First-principles data

At the HSE06 level, Tb3Fe5O12 (terbium iron garnet) [Ia-3d, No. 230] shows an elastic constant C33 of 275 GPa, an elastic constant C44 of 78.8 GPa and an elastic constant C66 of 78.8 GPa.
At the PBEsol level, tetragonal cerium vanadate [I41/amd, No. 141] shows an elastic constant C33 of 302 GPa, an elastic constant C44 of 39.4 GPa and an elastic constant C66 of 12.1 GPa.
At the rev-vdW-DF2 level, B1 Li1 O3 Sr1 [P21/c, No. 14] shows a volume of 11.8 Å³/atom. In experiments on it, the volume is 11.64 Å³/atom (diffraction).
According to r2SCAN+D3, Ba3 Bi2 O9 Te1 [P-3c1, No. 165] has a lattice constant a of 6.195 Å and a lattice constant c of 14.731 Å. As measured, it has a = 6.183, c = 14.864 Å (diffraction).
According to B3LYP, delta3-molybdenum mononitride has a net magnetic moment of 0.00 μB/atom.
At the HSE06 level, α-quartz GeO2 [P3121] shows a lattice constant a of 5.069 Å and a lattice constant c of 5.700 Å. As measured, it has a = 4.989, c = 5.653 Å (298 K, diffraction).
At the revPBE level, CsCl-type ZrRu shows a volume of 17.7 Å³/atom. In experiments on it, the volume is 17.21 Å³/atom (diffraction).
According to HSE06, calciotantite (CaTa4O11) (based on the r2SCAN crystal structure) has a calculated band gap of 5.11 eV. In experiments on CaTa4O11 (P6322), the band gap is 4.5 eV (optical transmission).
At the revTPSS level, sulvanite Cu3VS4 [P-43m] shows a volume of 19.2 Å³/atom. In the lab, it shows a volume of 19.59 Å³/atom (diffraction).
According to OFR2, GaAs (gallium arsenide) has a lattice constant a of 5.647 Å. In the lab, GaAs (F-43m) shows a = 5.653 Å (zincblende, 300 K).
At the PBEsol level, tetragonal FeTe [P4/nmm] shows a calculated band gap of 0.00 eV.
At the r2SCAN with independent particles and HSE06's gap, at 589 nm level, cubic barium stannate (based on the r2SCAN crystal structure) shows a refractive index of 2.06 and a birefringence of 0.000. In experiments on it, the refractive index is 1.94 (cubic perovskite, single crystal, at 1000 nm).